r2SCAN run on CrZrSi (Pnma) finished: V/N = 16.4 A^3/atom
r2SCAN run on Sr2MgAl2 (Immm) finished: V/N = 30.3 A^3/atom
r2SCAN run on LiTiNiIn (F-43m) finished: V/N = 14.3 A^3/atom
r2SCAN+rVV10 run on SnS2 (Ibam) finished: V/N = 29.0 A^3/atom
r2SCAN run on AuBaGe (P-6m2) finished: V/N = 28.2 A^3/atom
r2SCAN+rVV10 run on zirconium nitride bromide (P4/nmm) finished: V/N = 19.2 A^3/atom [measured: ZrNBr (Pmmn): volume 21.37 Å³/atom (diffraction)]
r2SCAN+rVV10 run on Zr2CdTe (Fm-3m) finished: V/N = 21.8 A^3/atom
r2SCAN run on Cu2TlLi2Te3 (P-4m2) finished: V/N = 24.0 A^3/atom
r2SCAN run on Li2HF (R-3m) finished: V/N = 8.0 A^3/atom
r2SCAN+rVV10 run on BaGeSiF (P4/nmm) finished: V/N = 21.4 A^3/atom
r2SCAN run on Ca2MgNi3N3 (P-62m) finished: V/N = 16.2 A^3/atom
r2SCAN+rVV10 run on PtBa2K2 (P3m1) finished: V/N = 54.9 A^3/atom